Q: What does GLLB-SC give for Sr2SbBr (space group I41/amd)?
A: The calculated VBM–CBM gap is 2.5 eV.

Task: estimate the HSE result for Pt<sub>6</sub>Zn<sub>2</sub>N (space group P4/mmm, no. 123).
Answer: calculated VBM–CBM gap 0.0 eV

Q: What does M08-HX give for ScGaAl2N4 (space group P4mm) (at 2 GPa)?
A: The calculated VBM–CBM gap is 4.7 eV.

Q: What does HSE give for HfZrMoRh (space group P4mm, no. 99)?
A: The calculated VBM–CBM gap is 0.0 eV.

Task: estimate the HSE result for MgCd<sub>2</sub>ZnTe<sub>4</sub> (space group Pmm2, no. 25).
Answer: calculated VBM–CBM gap 2.0 eV

Task: estimate the HSE result for Sr2PdIn3 (space group Cm).
Answer: calculated VBM–CBM gap 0.0 eV

Q: What does vdW-DF3-opt2 give for B<sub>2</sub>NP (space group P-4m2, no. 115) (at a pressure of 4 GPa)?
A: The calculated VBM–CBM gap is 0.5 eV.

Q: What does HSE give for TiCu2Al (space group Fm-3m) (-1.5% uniaxial strain along [110])?
A: The calculated VBM–CBM gap is 0.0 eV.

Task: estimate the HISS+SOC result for chalcopyrite CdGeP<sub>2</sub>.
Answer: calculated VBM–CBM gap 2.1 eV
Experiment gives CdGeP2 (I-42d) a band gap of 1.72 eV.

Q: What does HSE12 give for ScAuGe (space group F-43m)?
A: The calculated VBM–CBM gap is 0.6 eV.

Q: What does PBEsol+U+SOC give for SrCaPt<sub>2</sub>Ge<sub>6</sub> (space group Amm2, no. 38)?
A: The calculated VBM–CBM gap is 0.0 eV.

Q: What does PBE0-1/3 give for Ca<sub>2</sub>MgS<sub>3</sub> (space group P-3m1, no. 164)?
A: The calculated VBM–CBM gap is 4.9 eV.

Task: estimate the evGW@r2SCAN result for AgCu<sub>2</sub>PS<sub>4</sub> (space group Pmn2<sub>1</sub>, no. 31) (under uniaxial strain of +2.4% in the [010] direction, other dimensions fixed).
Answer: calculated VBM–CBM gap 2.2 eV

Task: estimate the HSE result for RbLiZnO2 (space group P3m1) (on the lattice of KLiZnO2).
Answer: calculated VBM–CBM gap 3.6 eV

Q: What does HSE give for TaSi (space group I41/amd)?
A: The calculated VBM–CBM gap is 0.0 eV.

Task: estimate the HSE result for W<sub>5</sub>Mo<sub>3</sub> (space group Pm, no. 6).
Answer: calculated VBM–CBM gap 0.0 eV